compound & space group & experiment & theory & result \\
\hline
In1 S1 & R3m & In1 S1 (Pnnm): volume 23.29 Å³/atom (diffraction) & r2SCAN+rVV10 & volume 26.3 Å³/atom \\
Cs2 O3 Te1 & P-3 & - & an independent-particle absorption spectrum (r2SCAN, shifted to HSE06's gap) & electronic permittivity by independent particles 2.98; Abbe number 30.8; spread of the onset of absorption between polarisations 0.15 eV; absorption coefficient at 240 nm 28.42 per μm; calculated height of the onset of absorption above the band gap 0.12 eV \\